When GeO2 (P42/mnm) is measured, the volume is 9.26 Å³/atom (diffraction). rutile GeO2 (P42/mnm) was studied in SevenNet-0 (machine-learned potential), where its atomic volume equals 9.7 Å3/atom.

Within MACE-MPA-0 (machine-learned potential), Cu2InScO4 (P-3m1) is found to have a second-order elastic constant C$_{44}$ of 15.23 GPa, a Poisson's ratio (Voigt–Reuss–Hill average) of 0.366, a longitudinal sound speed in the polycrystalline material of 5.684 km s⁻¹, a polycrystalline transverse sound velocity of 2.611 km s⁻¹ and a θ$_D$^el of 365.7 K.

Measurements on unstrained FeCo (Pm-3m) find a volume of 11.66 Å³/atom (diffraction). Within PET-OMAD-S (machine-learned potential), hexagonal FeCo (#187) (uniaxial [0001] strain of +2%) is found to have an atomic volume of 9.9 Å3/atom.

Within PET-OMat-S (machine-learned potential), monoclinic Ni$_3$GeSi$_2$ (#11) ((001) plane strained biaxially by +2%, remaining dimensions unchanged) is found to have a total energy per atom referenced to zero strain of 10.18 meV atom⁻¹ and an average in-plane stress (tensile positive) of 6.338 GPa.

Experiment gives PbTe (Fm-3m) a volume of 33.90 Å³/atom (diffraction). Within DFT-PBEsol, rock-salt PbTe (#225) is found to have an atomic volume of 33.4 Å3/atom.

Within DFT-PBE, rhombohedral Fe$_8$TaZr$_3$ (#160) is found to have an atomic volume of 14.1 Å3/atom.

Within DFT-r2SCAN, TiN (remark: without LO-TO splitting) is found to have a highest Γ-point phonon frequency of 523 cm^-1.

Within DFT-PBE, a sheet of SnSe (in-plane ε$_{xx}$ = ε$_{yy}$ = -2%) is found to have an ionization energy of 4.11 eV.